Simulation summary

SevenNet-l3i5 (machine-learned potential) gives ordered Mg0.8Cd0.2O (I4/mmm, #139) an elastic constant C44 of 84.09 GPa, a Poisson's ratio (Hill average) of 0.276, a longitudinal speed of sound in a polycrystal of 7.535 km/s, a transverse speed of sound in a polycrystal of 4.190 km/s and an elastic Debye temperature of 631.1 K. LAK gives InGa2AlAs4 (R3m, #160) (-3% uniaxial strain along [0001]) a calculated band gap of 1.0 eV. DFT-PBEsol predicts that a 2D sheet of Hf2Pt2Se3S5 (+1.5% biaxial strain in its plane) has a calculated band gap of 1.0 eV. DFT-PBEsol predicts that MoAl3 (I4/mmm, #139) has a volume of 15 Å³ per atom. As measured, MoAl3 (Cm) has a volume of 15.11 Å³/atom (diffraction). HSEsol gives Pb3ZrHf2O9 (Cm, #8) a calculated band gap of 4.0 eV. optB86b-vdW gives ordered Sn0.375Si0.625 (Pm, #6) a volume of 25 Å³ per atom. SCAN predicts that Ti2PtAg (P4/mmm, #123) (remark: doubtful: it includes the strain energy of another functional's geometry) has a formation energy of -0.6 eV per atom. DFT-PBE predicts that NbFeSb (F-43m) has a lowest optical phonon at the zone centre (negative if imaginary) of 201.2 cm⁻¹. DFT (LDA) gives Sr2SnPbO6 (P4mm, #99) an energy relative to the Pmm2 structure of -2.15 meV/atom. PBE+D3(BJ) gives NbSn2S3Se3 (P3m1, #156) a density of 5.468 g/cm³, a mean distance to the nearest neighbour of 2.604 Å, a lattice constant a of 3.626 Å, a lattice constant c of 17.69 Å and a mean distance from the Nb site to its 6 nearest neighbours of 2.631 Å. DFT-PBEsol gives HfMoC2 (R-3m) a volume of 11 Å³ per atom. DFT-PBEsol gives Na2LiSbO4 (P-6m2, #187) a volume of 13 Å³ per atom. DFT (LDA) predicts that NaSbSTe (Pmm2, #25) (remark: doubtful: it includes the strain energy of another functional's geometry) has a formation energy of -0.5 eV per atom. DFT-r2SCAN predicts that BaZrTe3 (Pnma) has a density of 5.912 g/cm³, a mean distance to the nearest neighbour of 3.015 Å, a lattice constant a of 9.827 Å, a lattice constant b of 4.332 Å, a lattice constant c of 16.14 Å and a mean distance from the Te site to its first shell of neighbours of 2.931 Å. MACE-MPA-0 (machine-learned potential) predicts that Co3S4 (Fd-3m, #227) (+2.25% biaxial strain in the (001) plane, other dimensions held) (remark: without LO-TO splitting) has a highest zone-center phonon frequency of 327 cm⁻¹. When Co3S4 (cubic thiospinel, Fd-3m) is measured, the highest zone-centre phonon is 389 cm⁻¹ (film, Raman spectroscopy). MACE-MPA-0 (machine-learned potential) gives ErAuAl (F-43m, #216) a bulk modulus of 68 GPa.